Simulation summary

- B₂Al₄AsSb₅ (P3m1): HSE06 computed band gap 0.43 eV
- Mo₉W₂Nb (Immm), biaxially strained by +1.5% in the (010) plane: PBEsol computed band gap 0.00 eV
- Pb4Se3Te (C2/m): PBEsol computed band gap 0.30 eV
- Ti₂NbHfC₄ (Pmm2): HSE06 computed band gap 0.00 eV
- Al₂GaScN₄ (P3m1), P = 1.5 GPa: PBEsol computed band gap 2.90 eV
- Cd2MnI5Cl (Cm), +1.5% uniaxial strain along [100]: HSE06 computed band gap 3.05 eV
- Mg4ZnO5 (I4/mmm), +2.4% biaxial strain in the (001) plane: r2SCANh computed band gap 4.42 eV
- InZnSm₂ (P4/mmm): PBEsol+SOC computed band gap 0.00 eV
- Ru₄CaSr₃P₄ (I4mm): HSE06 computed band gap 0.00 eV
- BaOsO3 (Pm-3m): HSE06 computed band gap 0.00 eV; vs experiment: band gap 0 eV (a metal, no gap)
- SnAlAgS₄ (I-4), biaxially strained by +1.6% in the (001) plane, cell otherwise fixed: B1WC computed band gap 2.60 eV
- MgTiZnPt (F-43m): HSE06 computed band gap 0.00 eV
- Al₇Ag (C2/m), cell parameters taken from CuAl₇: SCAN computed band gap 0.00 eV
- PbMoO₂ (C2/m): rVV10 computed band gap 0.00 eV
- ZnIn₂Zr (I4/mmm): HSE06 computed band gap 0.00 eV
- Ca2LaSe3 (C2/m): HSE06 computed band gap 0.00 eV
- WTa₅ (Cmmm): HSEsol computed band gap 0.00 eV
- Ti2Sn2O7 (C2/m): AM05 computed band gap 0.49 eV
- AuSn₃N (Pm-3m): PBEsol computed band gap 0.00 eV
- MgGeF₆ (Fm-3m), cell parameters taken from MgTiF₆: HSE06 computed band gap 7.91 eV
- Zn₂SrGe₂ (C2/m): OFR2 computed band gap 0.00 eV; vs experiment: Zn2SrGe2 (I4/mmm): band gap 0 eV (metallic, no gap)
- KRbCs₂Cl₄ (P2/m): DD-RSH-CAM computed band gap 8.70 eV
- PdNiV₄ (Cmmm), biaxially strained by +3% in the (001) plane: LDA computed band gap 0.00 eV
- SnSiO₄ (Cmmm), P = 15 GPa: r²SCAN computed band gap 3.68 eV